Benchmark for NaAuCl4 (P21/c)

### Volume
| source | value | notes |
|---|---|---|
| GGA-PBEsol | 25.32 Å³/atom | calculated |
| PET-OMAD-S+D3(BJ) (machine-learned potential) | 22.99 Å³/atom | calculated |
| expt. | 26.29 Å³/atom | diffraction |